DFT results

B2 CuZn / r2SCAN meta-GGA / cohesive energy 2.79 eV per atom
CaMgSi (Pnma) / r²SCAN0 / theoretical least direct gap 1.02 eV [experimental value: band gap 0.26 eV (photoemission)]
pyrite-type NiS2 (Pa-3), on the r2SCAN structure / r²SCANh / theoretical least direct gap 2.13 eV
cubic KTaO3 (Pm-3m) / LAK / isotropic shear modulus 135 GPa / isotropic Young's modulus 333 GPa / isotropic Poisson's ratio 0.235 / elastic constant C11 456 GPa / elastic constant C12 86.5 GPa / elastic constant C13 86.5 GPa [experimental value: shear modulus 124 GPa, Young's modulus 316 GPa, Poisson's ratio 0.27, C11 431 GPa (cubic, single crystal, 298 K), C12 103 GPa (cubic, single crystal, 298 K)]
rhombohedral Tl3AsSe3 (R3m) / HSE06, corrected for spin-orbit coupling / formation energy -0.29 eV/atom
rocksalt CsF / BEEF-vdW / elastic constant C33 33.8 GPa / elastic constant C44 7.2 GPa / elastic constant C66 7.2 GPa [experimental value: C44 7.03 GPa (NaCl structure, single crystal, 298 K, adiabatic, ultrasonic)]
alpha-MnS (Fm-3m), on the r2SCAN structure / HISS / theoretical least direct gap 4.20 eV
cubic TiRh3 (Pm-3m) / revTPSS / volume 13.8 Å³/atom [experimental value: volume 13.96 Å³/atom (diffraction)]
CdCr2Se4 spinel, at the r2SCAN geometry / LC-ωPBE / theoretical band gap 5.51 eV [experimental value: band gap 1.3 eV (300 K)]
GdAlO3 perovskite / vdW-DF-cx / spin moment of Gd 6.80 μB [experimental value: ordered moment 6.1 μB (for Gd, below 0.83 of the Néel temperature, neutron diffraction)]
spinel FeCr2S4 / B3LYP / lattice constant a 10.170 Å [experimental value: a = 9.995 Å (spinel)]
C15 HfCo2 (Fd-3m) / r²SCANh / lattice constant a 6.924 Å [experimental value: a = 6.896 Å (C15, 298 K)]
orthorhombic BeSiN2 / RPBE / bulk modulus 212 GPa
orthorhombic Tl2SeO4 (Pnma) / rev-vdW-DF2 / formation energy -0.87 eV/atom [experimental value: formation enthalpy -151 kcal/mol (298 K)]
1T-TiS2 (P-3m1) / revPBE+D3 / volume 17.2 Å³/atom [experimental value: volume 19.14 Å³/atom (diffraction)]
trigonal Mg3Sb2 (P-3m1) / HSE06 hybrid DFT / volume 26.1 Å³/atom [experimental value: volume 26.18 Å³/atom (diffraction)]
Cu / rVV10 / longitudinal speed of sound 4.86 km/s / transverse speed of sound 2.38 km/s / Debye temperature 340 K [experimental value: longitudinal speed of sound 4660 m/s (ultrasonic), transverse speed of sound 2.26 km/s (293 K, isotropic solid), Debye temperature 315 K (fcc, 298 K)]
tetragonal Tl2CdSnSe4 (I-42m) / rev-vdW-DF2 / formation energy -0.45 eV/atom
hcp Tb (P63/mmc) / vdW-DF2 / isotropic shear modulus 21.5 GPa / isotropic Young's modulus 54.7 GPa / isotropic Poisson's ratio 0.272 / elastic constant C11 67.2 GPa / elastic constant C12 22.8 GPa / elastic constant C13 25.6 GPa [experimental value: shear modulus 22.1 GPa (α, close-packed hexagonal, 300 K), Young's modulus 55.7 GPa (CRC handbook value), Poisson's ratio 0.261 (α, 298 K), C11 69.2 GPa (single crystal), C12 24.65 GPa (295 K, measured values compiled by Hearmon), C13 21.8 GPa (single crystal)]
chalcopyrite ZnSnP2 (I-42d) / optB86b-vdW / lattice constant a 5.663 Å / lattice constant c 11.364 Å [experimental value: a = 5.65, c = 11.3 Å (chalcopyrite, 298 K)]
InSb / r²SCANh / lattice constant a 6.533 Å [experimental value: a = 6.478 Å (zincblende)]
sursassite (Mn2Al3Si3O11(OH)3) / PBE+D3 (remark: D3 may have made this false; in its own antiferromagnetic order) / magnetic moment 0.00 μB/atom
D019 YAl3 (P6_3/mmc) / revPBE+D3 / formation energy -0.44 eV/atom [experimental value: formation enthalpy -0.481 eV per atom (give or take 0.019, at 298 K, by high-temperature Calvet calorimetry)]
cubic Ca3Fe2Si3O12 (Ia-3d) / DFT-LDA (remark: in its own antiferromagnetic order) / magnetic moment 0.00 μB/atom